First-principles data

r2SCAN+rVV10 predicts that trigonal ScTeI7 (P3m1) has a calculated E_gap of 1.49 eV.
DFT-r2SCAN gives orthorhombic Fe2Pd3 (Cmcm) a calculated E_gap of 0.00 eV.
DFT-r2SCAN predicts that rhombohedral TlF2 (R-3m) has a calculated E_gap of 1.67 eV.
r2SCAN+rVV10 gives orthorhombic Bi2Cu2O5 (Pbcm) a calculated E_gap of 0.94 eV.
GW (G0W0@HSE06) gives monoclinic Cs4WS5 (P21) (start: HSE06) a calculated E_gap of 2.50 eV.
r2SCAN+rVV10 gives tetragonal Fe4CoNiPd2Al8 (P4/mmm) a calculated E_gap of 0.00 eV.
DFT-HSE06 predicts that orthorhombic CuBS2 (C222) has a calculated E_gap of 2.66 eV. When CuBS2 (I-42d) is measured, the band gap is 3.61 eV (powder, UV-Vis diffuse reflectance).
DFT-r2SCAN gives tetragonal Mo5Si2 (P42/mmc) a calculated E_gap of 0.00 eV.
r2SCAN+rVV10 gives monoclinic (O2)Al2F8 (C2) a calculated E_gap of 1.91 eV.
DFT-r2SCAN gives tetragonal Ti4N5 (I4/m) a calculated E_gap of 0.00 eV.
r2SCAN+U+rVV10 predicts that orthorhombic FeBr2 (Pnnm) has a calculated E_gap of 2.77 eV.
r2SCAN+rVV10 gives tetragonal Si2CO6 (I4/m) a calculated E_gap of 6.34 eV.